First-principles data

With DFT-r2SCAN, we obtain for LaCo2 (I41/amd) a density of 7.30 g/cm³, an energy above competing phases of 101 meV/atom, a cohesive energy of 4.40 eV/atom and a states at Fermi level of 0.76 per eV per atom.
With DFT-r2SCAN, we obtain for NaFe4As2 (P42/mnm) a volume of 15.4 Å³ per atom.
Calculations on CaMgV2O4 (R-3m) with DFT-r2SCAN yield a magnetic moment of 0.00 μB per atom.
With DFT-r2SCAN, we obtain for YZrPt2 (Pmn21) a density of 11.48 g/cm³, an energy above competing phases of 19 meV/atom, a cohesive energy of 6.54 eV/atom and a states at Fermi level of 0.68 per eV per atom.
With DFT-r2SCAN, we obtain for AgScTe2 (P-421m) a calculated band gap of 0.58 eV.
Calculations on Cu4AsO8 (R3m) with DFT-r2SCAN yield a volume of 10.7 Å³ per atom.
Calculations on Na2Sr(OH)2S·6H2O (P4mm) with r²SCAN+rVV10 yield a density of 2.16 g/cm³, an energy above competing phases of 40 meV/atom and a cohesive energy of 3.68 eV/atom.
With DFT-r2SCAN, we obtain for SrAgGe (P63/mmc) a formation energy of -0.46 eV per atom.
With r²SCAN+U, we obtain for Lu2MnTcO6 (P21/c) a magnetic moment of 0.20 μB per atom.
Calculations on CsAs2F7 (P2/c) with DFT-r2SCAN yield a calculated band gap of 5.35 eV.
With DFT-r2SCAN, we obtain for chromium monogermanide (Pnma) a largest atomic moment of 2.53 μB, a magnetisation of 0.00 T, a size of the spin polarisation at Fermi level of 0.0 % and a lead of parallel spins over the best other order of -70 meV per magnetic atom.
With DFT-r2SCAN, we obtain for VRh3Ge2 (P21/m) a volume of 14.1 Å³ per atom.
With r²SCAN+rVV10, we obtain for RbAgHfTe3 (Cmcm) a formation energy of -0.87 eV per atom.
Calculations on Na3PbCl6 (P21/c) with r²SCAN+rVV10 yield a share of Pb s in the valence edge of 27 %.
With DFT-r2SCAN, we obtain for Ni4Zn (I4/m) a calculated band gap of 0.00 eV.
With r²SCAN+D4, we obtain for Y2H5Cl (P3m1) a magnetic moment of 0.00 μB per atom.
With DFT-r2SCAN, we obtain for Cr7Se9Br3 (Cm) a calculated band gap of 0.47 eV.
With r²SCAN+U, we obtain for Cr3VO6 (R-3) a density of 5.12 g/cm³ and an energy above competing phases of -1 meV/atom.
With DFT (LDA), we obtain for LiAgF6 (R-3) a calculated band gap of 1.35 eV.
Calculations on RbNa2AuO2 (Pnnm) with DFT-PBE yield a calculated band gap of 2.04 eV.
With HSEsol, we obtain for Tl2TeCl6 (Fm-3m) a formation energy of -0.84 eV per atom.
Calculations on VTeS (P21/m) (double counting: fixed, kelvin: 600) with PBEsol+DMFT at 600 K with a fixed double counting yield a magnetic ions' share of the states at the poorer edge of the gap by DMFT, taken as 0 if there is no gap or a wide band sets it of 0.0 %.
In experiments on CaIrO3 (Cmcm), the volume is 11.34 Å³/atom (298 K, diffraction). With r²SCAN+rVV10, we obtain for calcium iridate (Pnma) a volume of 11.3 Å³ per atom.
Calculations on Heusler Co2MnGa with DFT-PBE (remark: metallic, and in good metals electrons carry most of the heat) yield a Debye mean of the sound speeds of 3.43 km/s, a highest sound speed in any direction of 6.70 km/s, a lowest sound speed in any direction of 2.13 km/s, an acoustic impedance of a polycrystal of 51.6 MRayl and a least lattice thermal conductivity at 300 K by Cahill's model of 1.13 W/(m K).
In experiments on LiLa4CuO8 (Cmmm), the volume is 12.96 Å³/atom (diffraction). With DFT-PBE, we obtain for LiLa4CuO8 (Cmmm) a volume of 13.3 Å³ per atom.
With DFT-r2SCAN, we obtain for BaNiN (Cmcm) a formation energy of -0.56 eV per atom.
With DFT-r2SCAN, we obtain for BaBeSiO4 (F-43m) a calculated band gap of 4.52 eV.
As measured, CoF3 (R-3c) has a formation enthalpy of -187 kcal/mol (single crystal, 298 K). With r²SCAN+U, we obtain for cobalt(III) fluoride (Ibam) a formation energy of -2.12 eV per atom.
With r²SCAN+U, we obtain for LiVO2 (Cm) (treated as non-magnetic) a formation energy of -2.35 eV per atom.
Calculations on PbSnTe2 (R3m) with DFT-r2SCAN yield a volume of 33.9 Å³ per atom.
With DFT-r2SCAN, we obtain for antifluorite sodium polonide an electronic permittivity by r2SCAN of 4.55.
Calculations on rubidium cobalt trichloride (Pm-3m) (element: Co) with PBEsol+U+V (U and V by linear response) yield a band gap by PBEsol+U+V of 3.32 eV.